First-principles data

When Bi₂In (space group P6/mmm) is calculated with DFT (PBEsol), the cell volume per atom is 29.9 Å³ per atom.

We ran HISS on Y₅O₇ (space group C2/m) (+3% [010] uniaxial strain) and found that its cell volume per atom is 13.7 Å³ per atom.

When TaW4MoN6 (space group P-6m2) (-1.5% biaxial strain in the (11-20) plane) is calculated with DFT (r2SCAN), the cell volume per atom is 10.1 Å³ per atom.

When VTaSe4 (space group P2/c) is calculated with hybrid DFT (HSE06) (remark: doubtful), the cell volume per atom is 22.0 Å³ per atom.

We ran DFT (r2SCAN) on Nb₃TaP₈ (space group P1) (+1.2% (001) biaxial strain) and found that its cell volume per atom is 16.3 Å³ per atom.

We ran r²SCAN+rVV10 on C₆H₁₄Cl₄CoN₂ (space group P2₁/c) and found that its cell volume per atom is 10.4 Å³ per atom. Measurements on it find a volume of 10.79 Å³/atom (120 K, diffraction).

We ran vdW-DF3-opt2 on Hf2Pt6C (space group Fm-3m) and found that its cell volume per atom is 15.5 Å³ per atom.

We ran PET-OMat-S (machine-learned potential) on NaCl-type NpTe and found that its cell volume per atom is 30.2 Å³ per atom.

When RbCsI₂O₆ (space group Pm) is calculated with DFT (PBEsol), the cell volume per atom is 18.7 Å³ per atom.

When In₆AgAuNi₄ (space group P2/m) is calculated with PET-OMat-S (machine-learned potential), the cell volume per atom is 19.4 Å³ per atom.

We ran PET-OMAD-S (machine-learned potential) on CoHfGe (space group Pnma) (+1% [010] uniaxial strain) and found that its cell volume per atom is 14.8 Å³ per atom.

We ran PET-OMat-S+D3(BJ) (machine-learned potential) on Na₂SiSe₃ (space group Cmc2₁) (-0.5% (001) biaxial strain) and found that its cell volume per atom is 26.8 Å³ per atom.